Simulation summary

| Formula | Space group | Case | Functional | Remark | Result | experimental value |
|---|---|---|---|---|---|---|
| antiferrodistortive SrTiO3 | - | bromine incorporated on the oxygen sublattice (4-fold site), with 16.7% bromine | DFT-PBE | - | theoretical widest gap near the Fermi level 3.189 eV; theoretical gap between filled and empty levels 0.000 eV | undoped SrTiO3 (perovskite, I4/mcm): band gap 3.22 eV (single crystal, 8 K, photoluminescence) |
| Zn9Te8Cl | Cm | dopants close together | hybrid DFT (HSE06) | - | theoretical widest gap near the Fermi level 2.495 eV; theoretical gap between filled and empty levels 2.495 eV | - |
| Hf3Si3N8 | R3 | carbon incorporated on the nitrogen sublattice (next to 2 Si), 1-in-16 replacement | HSE06@PBE | - | theoretical widest gap near the Fermi level 1.722 eV; theoretical gap between filled and empty levels 1.417 eV; net spin moment of the cell 1 μB; largest spin moment on one atom 0.177 μB | - |
| Al2AsSb | R3m | silicon incorporated on the aluminum sublattice (next to 1 As and 3 Sb), 1-in-14 replacement | SCAN | - | theoretical widest gap near the Fermi level 0.933 eV; theoretical gap between filled and empty levels 0.000 eV | - |
| Ba2ScTaO6 | P4/mmm | - | HSE06+D3(BJ)-ATM | - | theoretical widest gap near the Fermi level 2.406 eV; theoretical gap between filled and empty levels 2.406 eV | Ba2ScTaO6 (Fm-3m): band gap 4.66 eV (powder, diffuse reflectance) |
| In2GaAl2N5 | R3m | - | AM05 | - | theoretical widest gap near the Fermi level 0.784 eV; theoretical gap between filled and empty levels 0.784 eV | - |
| BaSrZrTiO6 | F-43m | neutral antisite zirconium on the barium sublattice, 40 atoms/cell | DFT (r2SCAN) | - | theoretical widest gap near the Fermi level 2.811 eV; theoretical gap between filled and empty levels 0.000 eV | - |
| GeBi4Te7 | P-3m1 | neutral germanium self-interstitial, 36 atoms/cell | hybrid DFT (HSE06) | - | theoretical widest gap near the Fermi level 0.594 eV; theoretical gap between filled and empty levels 0.000 eV; net spin moment of the cell 0.000 μB; largest spin moment on one atom 0.000 μB | undoped GeBi4Te7 (P-3m1): band gap 0.22 eV (0 K, intrinsic conductivity against temperature) |
| RbLuSe2 | R-3m | neutral selenium vacancy, 28 atoms/cell | PBE+D3(BJ) | - | theoretical widest gap near the Fermi level 1.548 eV; theoretical gap between filled and empty levels 0.291 eV | - |
| InAl2N3 | Cmc21 | tin incorporated on the aluminum sublattice (site 2 of 2), 1-in-8 replacement | DFT-PBEsol | doubtful: it relaxed to a cell whose proportions differ from the given one's by over 8% | theoretical widest gap near the Fermi level 0.973 eV; theoretical gap between filled and empty levels 0.000 eV | - |
| LaSc3N4 | Cmmm | neutral nitrogen vacancy (next to 2 La and 4 Sc), 32 atoms/cell | hybrid DFT (HSE06) | doubtful: the moment doesn't fit the electron count, so bands are partly filled on this k-mesh | theoretical widest gap near the Fermi level 0.769 eV; theoretical gap between filled and empty levels 0.000 eV; net spin moment of the cell 1.25 μB; largest spin moment on one atom 0.043 μB | - |
| Cu2GaAlSe4 | I-4 | neutral selenium vacancy, 32 atoms/cell | DFT-PBEsol | - | theoretical widest gap near the Fermi level 0.749 eV; theoretical gap between filled and empty levels 0.749 eV | undoped CuAl0.5Ga0.5Se2 (alloy): band gap 2.21 eV (single crystal, 10 K, from A exciton series, wavelength-modulated reflectivity) |
| InGaZnO4 | R3m | - | DFT (LDA) | - | theoretical widest gap near the Fermi level 0.931 eV; theoretical gap between filled and empty levels 0.931 eV | InGaZnO4 (R-3m): band gap 3.5 eV (single crystal) |
| AlPSe4 | C2 | neutral aluminum vacancy, 36 atoms/cell | HSE06@PBE | - | theoretical widest gap near the Fermi level 1.587 eV; net spin moment of the cell 0.998 μB; largest spin moment on one atom 0.170 μB | - |
| GaN | - | phosphorus incorporated on the nitrogen sublattice, 1-in-18 replacement | GLLB-SC | - | theoretical widest gap near the Fermi level 2.330 eV; theoretical gap between filled and empty levels 2.330 eV | undoped GaN (2H, P63mc): band gap 3.4 eV |
| Al2SbP | P-4m2 | - | PBE0 | - | theoretical widest gap near the Fermi level 2.100 eV; theoretical gap between filled and empty levels 2.100 eV | - |
| chalcopyrite BeSiN2 | I-42d | - | LAK | - | theoretical widest gap near the Fermi level 4.737 eV; theoretical gap between filled and empty levels 4.737 eV | - |
| CdPbSTe | R3m | Al substituting for Pb, 1 in 7 | DFT-PBEsol | - | theoretical widest gap near the Fermi level 0.487 eV; theoretical gap between filled and empty levels 0.000 eV | - |
| SrCaOsH6 | F-43m | - | HSE06@PBE | - | theoretical widest gap near the Fermi level 3.814 eV; theoretical gap between filled and empty levels 3.814 eV | - |
| WMoSe4 | P-3m1 | phosphorus incorporated on the selenium sublattice (site 1 of 4), 1-in-24 replacement | GFN1-xTB (tight binding) | - | theoretical widest gap near the Fermi level 0.443 eV; theoretical gap between filled and empty levels 0.000 eV | Mo0.5W0.5Se2 (monolayer, P63/mmc): optical gap 1.57 eV (monolayer, 300 K, photoluminescence) |
| rhombohedral BaTiO3 | R3m | indium incorporated on the titanium sublattice, with 25% indium | hybrid DFT (HSE06) | - | theoretical widest gap near the Fermi level 4.146 eV; theoretical gap between filled and empty levels 0.000 eV | BaTiO3 (P4mm): band gap 3.3 eV (n-type) |
| NaInO2 | R-3m | lead incorporated on the sodium sublattice, with 14.3% lead | PBE+D3 | - | theoretical widest gap near the Fermi level 1.895 eV; theoretical gap between filled and empty levels 0.000 eV | undoped NaInO2 (rhombohedral delafossite, R-3m): band gap 3.9 eV (powder, diffuse reflectance spectroscopy) |
| In2CS | P3m1 | +1% biaxial strain in the (0001) plane, indexed on the ordered cell | r²SCAN0 | - | theoretical widest gap near the Fermi level 1.256 eV; theoretical gap between filled and empty levels 1.256 eV | - |
| InCuGa2O4 | P-6m2 | fluorine incorporated on the oxygen sublattice (next to 1 Cu and 3 Ga), 1-in-16 replacement | AM05 | - | theoretical widest gap near the Fermi level 0.276 eV; theoretical gap between filled and empty levels 0.000 eV | - |
| MgH4O2Cl2 | C2/m | - | DFT-PBE | - | theoretical widest gap near the Fermi level 5.326 eV; theoretical gap between filled and empty levels 5.326 eV | - |
| Ba2ZrTiO6 | P4mm | - | PBE0 | - | theoretical widest gap near the Fermi level 4.614 eV; theoretical gap between filled and empty levels 4.614 eV | Ba2ZrTiO6 (alloy, Pm-3m): band gap 3.3 eV (diffuse reflectance) |
| Ge5SiN8 | I-4 | carbon incorporated on the nitrogen sublattice (next to 3 Ge), 1-in-16 replacement | HSE06@PBE | doubtful | theoretical widest gap near the Fermi level 2.277 eV | - |
| ZrSnO4 | P-3m1 | phosphorus incorporated on the oxygen sublattice (next to 3 Sn), 1-in-16 replacement | HSEsol | - | theoretical widest gap near the Fermi level 1.814 eV; theoretical gap between filled and empty levels 0.000 eV; net spin moment of the cell 1 μB; largest spin moment on one atom 0.305 μB | - |
| GaAl3As3Sb | R3m | - | HSE06@PBE | - | theoretical widest gap near the Fermi level 1.220 eV; theoretical gap between filled and empty levels 1.220 eV | - |
| WMoS2Se2 | P1 | neutral sulfur vacancy (site 3 of 4), 24 atoms/cell | GFN1-xTB (tight binding) | doubtful: it relaxed to a cell whose proportions differ from the given one's by over 8% | theoretical widest gap near the Fermi level 0.517 eV; theoretical gap between filled and empty levels 0.517 eV | WMoS2Se2 (alloy, P63/mmc): optical gap 1.74 eV (nanostructure, UV-Vis absorbance) |
| PbCdSSe | R3m | neutral antisite sulfur on the selenium sublattice, 28 atoms/cell | LAK | - | theoretical widest gap near the Fermi level 1.346 eV; theoretical gap between filled and empty levels 1.346 eV | - |
| NaLiTaNbO6 | R3 | neutral Ta vacancy, 40-atom cell | HSEsol | - | theoretical widest gap near the Fermi level 2.720 eV; theoretical gap between filled and empty levels 0.000 eV; net spin moment of the cell 5 μB; largest spin moment on one atom 1.013 μB | - |